First-principles data

HSE06@PBE predicts that AlInO₃ [R3c, no. 161] (biaxially strained by +0.5% in the (112̄0) plane) has a calculated smallest direct gap of 4.005 eV.
optB88-vdW predicts that B₄N₃P [Cm, no. 8] (biaxially strained by +0.75% in the (001) plane) has a harmonic mean of the directional hole effective masses of 0.375 m0.
DFT (PBE) gives AlGaO₃ [R32, no. 155] ([0001] axis strained uniaxially by +2.4%) a calculated smallest direct gap of 3.684 eV. As measured, AlGaO3 (alloy, R-3c) has a band gap of 6.45 eV (film, XPS energy-loss onset).
GW (G₀W₀@PBEsol) predicts that GeSi₇ [Cm, no. 8] (initial structure: P1) has a calculated smallest direct gap of 1.309 eV.
DFT (PBEsol) gives ZrSiC₂ [R3m, no. 160] a harmonic mean of the directional hole effective masses of 0.756 m0.
DFT-LDA predicts that LiScTe4 [P21/c] (+1.5% shear strain between [010] and [001]) has a calculated E_g of 0.00 eV.
DFT (PBEsol) gives Mo₂WSi₆ [C222, no. 21] (uniaxial strain ∥ [100]: +2%, transverse dimensions constant) a mean NN distance of 2.555 Å, a d_min(Si–first shell) of 2.542 Å and a maximum distance from Si to its first-shell neighbors of 2.712 Å.
GFN1-xTB (tight binding) predicts that GeSi₆C₆Sn [R3m, no. 160] ([112̄0] axis strained uniaxially by -2%) has a density of states within about 0.4 eV of the Fermi energy of 0.097 states/eV per atom.
HSE06@PBE gives a 2D form of BiSbSeTe₂ (under an in-plane biaxial strain of +0.5%) (remark: doubtful) an electron affinity of 4.02 eV.
r2SCAN meta-GGA predicts that ZrHfGe₂O₈ [Cm, no. 8] (remark: doubtful) has a harmonic mean of the directional hole effective masses of 4.463 m0.
vdW-DF predicts that CuRhCs₄C₄ [P3̄m1, no. 164] (biaxially strained by +1.5% in the (112̄0) plane) has an E_strain of 4.634 meV atom⁻¹ and a mean in-plane stress σ_∥ (positive = tensile) of 1.615 GPa.
DFT (PBEsol) gives Al₄KO₆I [P6/mmm, no. 191] (remark: without LO-TO splitting) a highest phonon wavenumber at q = 0 (without LO–TO splitting) of 1070 1/cm.
PBE+U predicts that ZrFeRbF₇ [Cmcm, no. 63] has an atomic volume of 15.5 Å3/atom.
DFT (PBE) gives NbVTl₆O₈ [Amm2, no. 38] (biaxially strained by -0.8% in the (001) plane) an E_strain of 0.493 meV atom⁻¹ and a mean in-plane stress σ_∥ (positive = tensile) of -0.311 GPa.
GFN1-xTB (tight binding) predicts that SiGe [P3m1, no. 156] (under 2 GPa pressure) (remark: without LO-TO splitting) has a highest phonon wavenumber at q = 0 (without LO–TO splitting) of 454 1/cm. In the lab, Si0.5Ge0.5 (diamond-type random alloy, Fd-3m) shows a highest zone-centre phonon of 490 cm⁻¹ (film, 300 K, Raman scattering).
DFT (PBEsol) gives FeNiBP [Pm] (at 4 GPa) a lattice constant a of 4.078 Å, a unit-cell parameter b of 3.209 Å, a lattice parameter c of 5.686 Å, a ρ_calc of 6.985 g/cm^3, a mean NN distance of 2.042 Å and a d_min(P–first shell) of 1.966 Å.
DFT (PBEsol) gives Sn₄SeTe₃ [P4/mmm, no. 123] a lattice constant a of 4.387 Å, a lattice parameter c of 12.43 Å, a ρ_calc of 6.503 g/cm^3, a mean NN distance of 3.061 Å, a d_min(Te–first shell) of 3.102 Å and a maximum distance from Te to its first-shell neighbors of 3.224 Å.
DFT (PBE) gives wurtzite CdSe [P63mc] a Voigt–Reuss–Hill shear modulus of 14.67 GPa, a Hill-averaged Young's modulus of 39.67 GPa, a c11 of 65.44 GPa, a c12 of 37.25 GPa and a c13 of 30.69 GPa. In the lab, it shows a shear modulus of 15.3 GPa, a Young's modulus of 50 GPa, a C11 of 74.9 GPa (single crystal, 300 K), a C12 of 46.1 GPa and a C13 of 39.26 GPa (wurtzite, single crystal, 298 K, adiabatic).
SevenNet-l3i5 (machine-learned potential) predicts that Ti3Ni3Ga2B [Amm2] (remark: doubtful: it relaxed to a cell whose proportions differ from the given one's by over 8%) has a Voigt–Reuss–Hill shear modulus of 46.24 GPa and a Hill-averaged Young's modulus of 125.4 GPa.
MACE-MPA-0 (machine-learned potential) gives Ni₅Fe₂ [Immm, no. 71] an atomic volume of 11.2 Å3/atom.
r2SCAN meta-GGA gives NbTi₃ZrN₅ [I4mm, no. 107] (biaxially strained by +2.4% in the (001) plane) a density of states within about 0.2 eV of the Fermi energy of 0.429 states/eV per atom, an E_strain of 22.65 meV atom⁻¹ and a mean in-plane stress σ_∥ (positive = tensile) of 13.87 GPa.
PBE+U gives GdCuS2 [P21/c] an atomic volume of 19.2 Å3/atom. When GdCuS2 (P21/c) is measured, the volume is 18.79 Å³/atom (diffraction).
PBE+rVV10L gives GaInTe₂ [I222, no. 23] (biaxially strained by +1.6% in the (001) plane) an E_strain of 2.410 meV atom⁻¹ and a mean in-plane stress σ_∥ (positive = tensile) of 0.813 GPa.
r2SCAN meta-GGA gives Sc₂GeSiO₇ [Cm, no. 8] a lattice constant a of 6.536 Å, a unit-cell parameter b of 8.623 Å, a lattice parameter c of 4.816 Å, a ρ_calc of 3.794 g/cm^3, a mean NN distance of 1.749 Å and a β (conventional cell) of 102.6 degrees.